When arsenic trichloride (AsCl₃) (space group R-3) (external pressure of 6 GPa) is calculated with HSE06+D3, the lattice parameter a is 5.979 Å, the length of lattice vector c is 17.41 Å, the ρ_calc is 3.351 g/cm3, the mean nearest-neighbour distance is 2.204 Å, the shortest bond length from As to its first coordination sphere is 2.204 Å and the longest As bond length in the first coordination shell is 2.204 Å. Experiment gives unstrained Cu2ZnGeS4 (orthorhombic, Pmn21) a density of 4.37 g/cm³. We ran r2SCAN on copper zinc germanium sulfide (Cu₂ZnGeS₄) (space group Ama2) (under biaxial strain of +1.5% in the (100) plane) and found that its lattice parameter a is 7.595 Å, its b is 7.588 Å, its length of lattice vector c is 10.62 Å, its ρ_calc is 4.268 g/cm3, its mean nearest-neighbour distance is 2.266 Å and its shortest bond length from S to its first coordination sphere is 2.224 Å. We ran PBEsol on Cd₂PtO₄ (space group Cmmm) (remark: doubtful) and found that its lattice parameter a is 6.724 Å. When GaAlAs2 (space group P-4m2) is calculated with PBEsol, the lattice parameter a is 4.012 Å, the length of lattice vector c is 11.31 Å, the ρ_calc is 4.499 g/cm3, the mean nearest-neighbour distance is 2.453 Å, the shortest bond length from As to its first coordination sphere is 2.451 Å and the longest As bond length in the first coordination shell is 2.456 Å. When YUO₄ (space group P4/mmm) is calculated with PBEsol, the lattice parameter a is 3.735 Å, the length of lattice vector c is 5.306 Å, the ρ_calc is 8.771 g/cm3, the mean nearest-neighbour distance is 2.268 Å, the shortest bond length from Y to its first coordination sphere is 2.325 Å and the longest Y bond length in the first coordination shell is 2.325 Å. When WMo₂Se₆ (space group P-6m2) is calculated with HSE06+D3, the lattice parameter a is 3.264 Å, the length of lattice vector c is 20.26 Å, the ρ_calc is 7.550 g/cm3, the mean nearest-neighbour distance is 2.509 Å, the shortest bond length from W to its first coordination sphere is 2.514 Å and the longest W bond length in the first coordination shell is 2.514 Å. When unstrained CrB2 (AlB2 type, P6/mmm) is measured, the density is 5.16 g/cm³ (X-ray). When unstrained CrB2 (θ, AlB2 type, P6/mmm) is measured, a = 2.969, c = 3.066 Å. We ran PBEsol on AlB2-type chromium diboride (space group P6/mmm) (under biaxial strain of +1.5% in the (0001) plane) and found that its lattice parameter a is 3.000 Å, its ρ_calc is 5.497 g/cm3, its mean nearest-neighbour distance is 1.903 Å, its shortest bond length from B to its first coordination sphere is 1.732 Å, its longest B bond length in the first coordination shell is 1.732 Å and its out-of-plane strain ε_⊥ for the (0001) orientation is -2.685 %. When In₂CuSn (space group Fm-3m) (external pressure of 4 GPa) is calculated with r2SCAN, the lattice parameter a is 6.996 Å, the ρ_calc is 7.990 g/cm3, the mean nearest-neighbour distance is 3.029 Å and the avg. NN distance at the In site (8 neighbors) is 3.029 Å. When Ru₃Ag₂Co₇ (space group P3m1) is calculated with PBEsol, the lattice parameter a is 2.618 Å, the length of lattice vector c is 24.84 Å, the ρ_calc is 10.49 g/cm3 and the mean nearest-neighbour distance is 2.479 Å. When IrPtCo6Si4 (space group Pm) (-0.5% biaxial strain in the (001) plane) is calculated with PBEsol, the lattice parameter a is 5.104 Å, the b is 3.713 Å, the length of lattice vector c is 7.112 Å, the ρ_calc is 10.51 g/cm3, the mean nearest-neighbour distance is 2.293 Å and the shortest bond length from Ir to its first coordination sphere is 2.382 Å. We ran PBEsol on Pt7Ni5 (space group Pmm2) (+1% biaxial strain in the (010) plane) and found that its lattice parameter a is 2.722 Å, its b is 7.931 Å, its length of lattice vector c is 7.474 Å, its ρ_calc is 17.07 g/cm3, its mean nearest-neighbour distance is 2.572 Å and its shortest bond length from Ni to its first coordination sphere is 2.545 Å. We ran r2SCAN on CrPd5Te (space group P4/mmm) and found that its lattice parameter a is 3.977 Å, its length of lattice vector c is 7.483 Å, its ρ_calc is 9.984 g/cm3, its mean nearest-neighbour distance is 2.710 Å, its shortest bond length from Te to its first coordination sphere is 2.683 Å and its longest Te bond length in the first coordination shell is 2.683 Å. Experiment gives C14H20CuF12N2O2 (P2/c) a = 12.078 Å (single crystal, 295 K, single-crystal X-ray diffraction, on the paper's own axes). When C14H20CuF12N2O2 (space group P2/c) is calculated with HSE06+D3, the lattice parameter a is 11.83 Å, the b is 6.822 Å, the length of lattice vector c is 13.98 Å, the ρ_calc is 1.839 g/cm3, the mean nearest-neighbour distance is 1.201 Å and the conventional-cell β is 120.2 °. When unstrained VO2 (monoclinic, P21/c) is measured, the density is 4.65 g/cm³ (X-ray density). When vanadium dioxide (VO₂) (space group Cmcm) (under biaxial strain of +1.5% in the (001) plane) is calculated with r2SCAN, the lattice parameter a is 5.694 Å, the b is 8.406 Å, the length of lattice vector c is 5.968 Å, the ρ_calc is 3.857 g/cm3, the mean nearest-neighbour distance is 1.768 Å and the shortest bond length from V to its first coordination sphere is 1.664 Å. When Cu2ZnSnS4 (tetragonal, I-4) is measured, the density is 4.49 g/cm³ (directly measured density). We ran HSE06 on wurtzite-stannite CZTS and found that its lattice parameter a is 7.652 Å, its b is 6.668 Å, its length of lattice vector c is 6.330 Å, its ρ_calc is 4.518 g/cm3, its mean nearest-neighbour distance is 2.337 Å and its shortest bond length from Cu to its first coordination sphere is 2.321 Å. We ran r2SCAN on CaTiIrAl (space group P4/nmm) (under biaxial strain of -1% in the (110) plane) and found that its lattice parameter a is 4.624 Å, its length of lattice vector c is 6.409 Å, its ρ_calc is 7.446 g/cm3, its mean nearest-neighbour distance is 2.743 Å, its shortest bond length from Ti to its first coordination sphere is 2.714 Å and its longest Ti bond length in the first coordination shell is 2.856 Å. In experiments on unstrained NaO4I (scheelite type, I41/a), a = 5.32, c = 11.93 Å. In experiments on unstrained NaO4I (tetragonal, I41/a), the density is 4.12 g/cm³ (single crystal). When scheelite-type NaO₄I (under biaxial strain of +0.5% in the (001) plane) is calculated with PBEsol, the lattice parameter a is 5.367 Å, the length of lattice vector c is 11.68 Å, the ρ_calc is 4.223 g/cm3, the mean nearest-neighbour distance is 1.917 Å, the shortest bond length from Na to its first coordination sphere is 2.536 Å and the longest Na bond length in the first coordination shell is 2.548 Å. We ran r2SCAN on InSnBi (space group Pnma) (under biaxial strain of +1% in the (010) plane) and found that its lattice parameter a is 9.765 Å, its b is 3.255 Å, its length of lattice vector c is 11.26 Å, its ρ_calc is 8.210 g/cm3, its mean nearest-neighbour distance is 3.191 Å and its shortest bond length from Bi to its first coordination sphere is 3.160 Å. When Ti₈C₂N₃ (space group C2/m) (external pressure of 6 GPa) is calculated with r2SCAN, the lattice parameter a is 10.40 Å, the b is 5.993 Å, the length of lattice vector c is 5.123 Å, the ρ_calc is 4.968 g/cm3, the mean nearest-neighbour distance is 2.073 Å and the shortest bond length from C to its first coordination sphere is 2.084 Å. We ran r2SCAN on Sn₄Si₉C (space group Cm) (+1.6% axial strain in the [001] direction) and found that its lattice parameter a is 17.00 Å, its b is 3.900 Å, its length of lattice vector c is 9.967 Å, its ρ_calc is 4.004 g/cm3, its mean nearest-neighbour distance is 2.311 Å and its shortest bond length from C to its first coordination sphere is 1.938 Å. When LaN (Fm-3m) is measured, a = 5.305 Å (powder) and the density is 6.85 g/cm³ (cubic, theoretical (fully dense) density). We ran r2SCAN on rock-salt LaN (space group Fm-3m) and found that its lattice parameter a is 5.305 Å, its ρ_calc is 6.801 g/cm3, its mean nearest-neighbour distance is 2.653 Å, its shortest bond length from N to its first coordination sphere is 2.653 Å and its longest N bond length in the first coordination shell is 2.653 Å. We ran HSE06 on WSe₃O₁₂ (space group C2) (+1% axial strain in the [001] direction) and found that its lattice parameter a is 9.596 Å, its b is 7.876 Å, its length of lattice vector c is 4.616 Å, its ρ_calc is 6.638 g/cm3, its mean nearest-neighbour distance is 1.786 Å and its shortest bond length from O to its first coordination sphere is 1.724 Å. In experiments on CsBr (Pm-3m), a = 4.28 Å (CsCl type) and the density is 4.4322 g/cm³ (300 K). When CsCl-type CsBr (space group Pm-3m) is calculated with HSE06, the lattice parameter a is 4.360 Å, the ρ_calc is 4.263 g/cm3, the mean nearest-neighbour distance is 3.776 Å, the shortest bond length from Cs to its first coordination sphere is 3.776 Å and the longest Cs bond length in the first coordination shell is 3.776 Å. In experiments on unstrained Ta2N (P-31m), a = 5.285, c = 4.919 Å. In experiments on unstrained Ta2N (hexagonal, P63/mmc), the density is 15.86 g/cm³ (theoretical density). We ran r2SCAN on hexagonal ditantalum nitride (space group P-31m) (-1.2% axial strain in the [1-100] direction) and found that its lattice parameter a is 5.247 Å, its length of lattice vector c is 4.952 Å, its ρ_calc is 15.74 g/cm3, its mean nearest-neighbour distance is 2.141 Å, its shortest bond length from Ta to its first coordination sphere is 2.132 Å and its longest Ta bond length in the first coordination shell is 2.166 Å. We ran r2SCAN on Mn₂Fe₃In₄ (space group P-3m1) (external pressure of 12 GPa) and found that its lattice parameter a is 4.370 Å, its length of lattice vector c is 8.164 Å, its ρ_calc is 9.062 g/cm3, its mean nearest-neighbour distance is 2.620 Å and its avg. NN distance at the In site (14 neighbors) is 2.872 Å. Experimentally, CH4N2O (P-421m) at ambient pressure has a = 5.57, c = 4.688 Å (60 K, diffraction). We ran HSE06+D3 on tetragonal urea (CH₄N₂O) (external pressure of 3 GPa) and found that its lattice parameter a is 5.235 Å, its length of lattice vector c is 4.604 Å, its ρ_calc is 1.581 g/cm3, its mean nearest-neighbour distance is 1.075 Å, its shortest bond length from O to its first coordination sphere is 1.269 Å and its longest O bond length in the first coordination shell is 1.269 Å. When SmMn₂Sn₂ (space group I4/mmm) is calculated with PBEsol, the lattice parameter a is 4.326 Å, the length of lattice vector c is 11.60 Å, the ρ_calc is 7.612 g/cm3 and the mean nearest-neighbour distance is 2.775 Å. We ran r2SCAN on Bi8Te3 (space group R-3m) and found that its lattice parameter a is 4.500 Å, its length of lattice vector c is 68.05 Å, its ρ_calc is 8.577 g/cm3, its mean nearest-neighbour distance is 3.093 Å, its shortest bond length from Bi to its first coordination sphere is 3.060 Å and its longest Bi bond length in the first coordination shell is 3.280 Å. As measured, C2HgN2O2 (Cmce) has a = 5.47, b = 10.376, c = 7.7 Å (295 K, X-ray diffraction, on the paper's own axes) and a density of 4.42 g/cm³ (fulminate). When C2HgN2O2 (space group Cmce) is calculated with HSE06+D3, the lattice parameter a is 5.570 Å, the b is 10.56 Å, the length of lattice vector c is 7.647 Å, the ρ_calc is 4.204 g/cm3, the mean nearest-neighbour distance is 1.301 Å and the shortest bond length from Hg to its first coordination sphere is 2.021 Å. When Sn3Ge2 (space group Cm) is calculated with r2SCAN, the lattice parameter a is 10.93 Å, the b is 5.446 Å, the length of lattice vector c is 8.419 Å, the ρ_calc is 6.922 g/cm3, the mean nearest-neighbour distance is 2.803 Å and the conventional-cell β is 106.2 °. When Mo₂Re₂SSe₇ (space group Cm) (-0.8% axial strain in the [001] direction) is calculated with r2SCAN+D3(BJ), the lattice parameter a is 26.59 Å, the b is 3.226 Å, the length of lattice vector c is 5.731 Å, the ρ_calc is 7.951 g/cm3, the mean nearest-neighbour distance is 2.479 Å and the shortest bond length from S to its first coordination sphere is 2.345 Å. We ran r2SCAN on Pd₂Au₃AgIn₃ (space group P-62m) (external pressure of 2.5 GPa) and found that its lattice parameter a is 7.872 Å, its length of lattice vector c is 2.988 Å, its ρ_calc is 13.01 g/cm3, its mean nearest-neighbour distance is 2.814 Å, its shortest bond length from Ag to its first coordination sphere is 2.780 Å and its longest Ag bond length in the first coordination shell is 2.988 Å.